First-principles data

Mg₂RhAl₃ (P6₃/mmc), neutral Mg-on-Rh antisite defect, 36-atom simulation cell by HSE06 → electronic density of states near the Fermi level (within about 0.4 eV) 0.297 states/eV per atom
YScCu (I4mm), (110) surface, 14.1 Å film by r²SCAN → surface formation energy 1.11 J m⁻²
Sr₃Pt₄Zn₄ (I4̄3m) by HSE06 → K0 70 GPa
TiVC(112̄0) (R3m), film thickness 7.5 Å by r²SCAN → nearest-neighbor distance averaged over all atoms 2.004 Å, film thickness measured between the outermost atomic centers 6.056 Å, minimum atomic pair distance r_min 1.925 Å
MnBiSe2Br, (001) film, about 13 Å thick by HSE12 (remark: not the ground state) → magnetic moment per atom 1.00 μB/atom
Sr₂ZnAl₃(010) (Cm), film thickness 11.7 Å by vdW-DF-cx → E_vac − EF 3.38 eV
Fe₃PtNi₂ (Pmma) by HSE06 (remark: doubtful: it includes the strain energy of another functional's geometry) → formation energy -0.26 eV/atom
indium dibromide (InBr₂) (Pnna) by HSE06 → lattice constant a 8.023 Å, b-axis length 10.74 Å, c-axis lattice parameter 10.75 Å, D_calc 3.938 g/cm³, nearest-neighbor distance averaged over all atoms 2.681 Å, minimum atomic pair distance r_min 2.522 Å [measured: a = 7.976, b = 10.366, c = 10.388 Å (single crystal, single-crystal diffraction, on the paper's own axes), density 4.22 g/cm³ (orthorhombic, 298 K)]
MnFe₆Ge (P6̄m2) by HSE06 → electronic density of states near the Fermi level (within about 0.4 eV) 0.369 states/eV per atom, spin polarization near the Fermi level -43.92 %, largest local spin magnetic moment μ_spin 4.088 μB
TiPdSi (P6̄2m) by PBEsol (remark: without LO-TO splitting) → highest Γ-point phonon frequency 376 cm⁻¹
CsHgAlF₆ (P312) by HSE06 → calculated largest spacing between adjacent energy levels near the Fermi level 5.298 eV, calculated occupied-unoccupied gap 5.298 eV
TiCu₂Ni₃ (Imm2) by OFR2 → cell volume per atom 11.7 Å3/atom
CdMnBr₄ (R3̄m), neutral H interstitial defect, 24-atom simulation cell by HSEsol → calculated largest spacing between adjacent energy levels near the Fermi level 2.688 eV, calculated occupied-unoccupied gap 2.688 eV, total spin magnetic moment of the cell 19 μB, largest local spin magnetic moment μ_spin 4.572 μB
lithium zinc germanate (Li₂ZnGeO₄) (Pmn2₁) by r2SCAN+rVV10 → cell volume per atom 10.6 Å3/atom
Zr5NbB4C (C2/m) by r²SCAN → electronic density of states near the Fermi level (within about 0.4 eV) 0.391 states/eV per atom, excess enthalpy over a mechanical mixture of C2/m Zr₅NbC₅ and C2/m Zr₅NbB₅ 0.569 meV per atom
PtNi₃(112̄0) (R3̄m), film thickness 6.5 Å by MEAM (force field) → surface formation energy 1.92 J m⁻²
HgGeSe(112̄0) (P3m1), film thickness 9.8 Å by r²SCAN → calculated VBM–CBM gap 0.90 eV
β-SrHN(010), film thickness 7.8 Å by vdW-DF-cx → EA 2.07 eV
La₂CuAl₆Si₄ (R3̄m), Ca at the La position, on 1 of 8 sublattice sites by optB88-vdW → substitution energy 0.38 eV
VMo₆(101̄1) (R3̄m), film thickness 11.2 Å by MS-PBEl (remark: doubtful: it includes the strain energy of another functional's geometry) → surface formation energy 3.31 J m⁻²
YGe₂NbO₈ (I4̄m2), Fe at the Ge position (site 1 of 2), on 1 of 6 sublattice sites by HSE06 (remark: doubtful: it includes the strain energy of another functional's geometry) → substitution energy 2.67 eV
Sr3Zn2Sn4, (110) film, about 9 Å thick (on the ordered crystal's own axes), with Pb for the outermost Sn by LDA → electronic density of states near the Fermi level (within about 0.2 eV) 0.518 states/eV per atom
ScCu₂InO₄ (C2/m) by HISS → calculated largest spacing between adjacent energy levels near the Fermi level 3.475 eV, calculated occupied-unoccupied gap 3.475 eV
VNbW₂O₁₀ (P4mm), neutral O vacancy (next to 1 Nb and 1 W), 28-atom simulation cell, with respect to the elemental phases by PBEsol → defect formation enthalpy ΔHf 5.22 eV
Sr₂Bi₂O₅ (Pnma), Ti at the Bi position (site 2 of 2), on 1 of 8 sublattice sites by r²SCAN → total spin magnetic moment of the cell 1 μB, largest local spin magnetic moment μ_spin 0.350 μB
Be6Nb8V (Pm), far pair by PET-OMAD-S (machine-learned potential) → pair interaction energy E_int (negative values indicate attraction) 0.130 eV
CoO2 (R-3m), sheet, 1 layer by HSE06+D3(BJ) (remark: doubtful) → calculated VBM–CBM gap 2.71 eV
Rb₃NaRu₂O₈ (P3̄m1), neutral Rb vacancy (6-fold site), 42-atom simulation cell by PBEsol+DMFT → max. long-lived d moment (PM state) 1.176 μB, maximum instantaneous local moment of a d shell 1.914 μB
ZnAs₂F₁₂ (P1̄), 2D sheet, 1-layer by rVV10 → conduction-band effective mass 0.79 mₑ
Föppl-structure lithium peroxide, Ti at the Li position (site 2 of 2), on 1 of 16 sublattice sites by TASK → total spin magnetic moment of the cell 3 μB, largest local spin magnetic moment μ_spin 0.440 μB
magnesium germanium nitride (MgGeN₂) (I4̄2d), (110) surface, film thickness 6.6 Å by r²SCAN → ionisation energy 5.46 eV
CrB-type scandium monosilicide, Be at the Si position, x_Be = 8.33% by PBEsol → electronic density of states near the Fermi level (within about 0.4 eV) 0.560 states/eV per atom